Task: estimate the HSE06 result for Ca3BN3 (P4/mmm).
Answer: theoretical energy band gap 1.3 eV

Q: What does r2SCAN give for Tl2HgSiSe4 (I-42m)?
A: The theoretical energy band gap is 1.2 eV.

Q: What does HSE06 give for AgCoF5 (C2/c)?
A: The theoretical energy band gap is 2.8 eV.

Task: estimate the HSE06 result for CuAu-type CuInS2.
Answer: theoretical energy band gap 1.1 eV
Experiment gives CuInS2 (I-42d) a band gap of 1.57 eV.

Task: estimate the r2SCAN+U result for Na2NiO2 (Cmc21).
Answer: theoretical energy band gap 2.3 eV

Task: estimate the r2SCAN result for double perovskite Ba2YBiO6 (Fm-3m).
Answer: theoretical energy band gap 2.8 eV

Q: What does HSE06 give for MgMnTi2O6 (R3)?
A: The theoretical energy band gap is 3.4 eV.

Task: estimate the HSEsol result for Hg2GeSiAs4 (I-4).
Answer: theoretical energy band gap 0.2 eV

Task: estimate the r2SCAN+rVV10 result for InSnTe (R-3m).
Answer: theoretical energy band gap 0.1 eV

Task: estimate the HSE06 result for scheelite-type BaMoO4.
Answer: theoretical energy band gap 5.6 eV
Experiment gives BaMoO4 (I41/a) an optical gap of 4.47 eV (scheelite, powder, ball-milled 30 min at 850 rpm, crystallite size 27 nm, UV-Vis absorption).

Q: What does HSE06 give for Na2SnBr4 (Cmmm)?
A: The theoretical energy band gap is 3.4 eV.

Task: estimate the HSE06 result for CdSb-type ZnAs.
Answer: theoretical energy band gap 0.9 eV
Measurements on it find a band gap of 0.9 eV (diffuse reflectance).

Task: estimate the HSE06 result for AgBi3S5 (C2/m).
Answer: theoretical energy band gap 1.2 eV
In experiments on it, the band gap is 0.6 eV (polycrystal, 295 K, diffuse reflectance absorption edge).

Q: What does HSE06 give for Ba3SbBO3 (P63/mmc)?
A: The theoretical energy band gap is 2.4 eV.

Q: What does r2SCAN give for Ti6Ga2C (P4/mmm)?
A: The theoretical energy band gap is 0.0 eV.

Q: What does HSE06 give for pyrochlore Bi2Zr2O7?
A: The theoretical energy band gap is 4.0 eV.
When Bi2Zr2O7 (defect fluorite, Fm-3m) is measured, the band gap is 2.27 eV (powder, UV-Vis-NIR diffuse reflectance).

Task: estimate the r2SCAN result for Na2TaH6 (P-62m).
Answer: theoretical energy band gap 0.0 eV

Task: estimate the HSE06 with spin-orbit coupling result for NaYPd6O8 (Pm-3).
Answer: theoretical energy band gap 0.4 eV

Task: estimate the HSE06 result for Sr3Al2N4 (Pnna).
Answer: theoretical energy band gap 3.0 eV

Q: What does HSE06 give for Ag2Al2Te3S (C2)?
A: The theoretical energy band gap is 2.1 eV.

Task: estimate the r2SCAN0 result for yavapaiite-type BaHf(PO4)2.
Answer: theoretical energy band gap 8.0 eV

Task: estimate the HSE06 result for Cu3AsS4 (I-42m).
Answer: theoretical energy band gap 1.2 eV
When it is measured, the band gap is 1.2 eV.

Q: What does HSE06 give for BiZnO2Cl (P2_1/m)?
A: The theoretical energy band gap is 4.6 eV.

Q: What does r2SCAN give for La2RuN3 (Immm)?
A: The theoretical energy band gap is 0.0 eV.

Q: What does r2SCAN give for Ca3Rh4Ge13 (Pm-3n)?
A: The theoretical energy band gap is 0.0 eV.
In experiments on it, the band gap is 0 eV (Pr3Rh2Sn13 type, cP40, a metal, no gap).

Task: estimate the r2SCANh result for CaAl2O(BO3)2 (R-3c).
Answer: theoretical energy band gap 6.3 eV

Task: estimate the HSE06 result for Sc2OSe2 (C2/m).
Answer: theoretical energy band gap 2.0 eV

Task: estimate the HSE06 result for Sr2MgH6 (P-3m1).
Answer: theoretical energy band gap 3.7 eV

Q: What does HSE06 give for 1T-ZrSe2 (P-3m1)?
A: The theoretical energy band gap is 0.8 eV.
When ZrSe2 (P-3m1) is measured, the band gap is 1.18 eV.

Task: estimate the r2SCAN+rVV10 result for KMgCl3 (Pm-3m).
Answer: theoretical energy band gap 5.3 eV

Q: What does GW (G0W0@HSE06) give for BaGaF5 (P2_12_12_1)?
A: The theoretical energy band gap is 11.3 eV.

Task: estimate the HSE06 result for Tl4GeS4 (Cc).
Answer: theoretical energy band gap 2.4 eV
Measurements on Tl4GeS4 (phase not stated) find a band gap of 2.1 eV.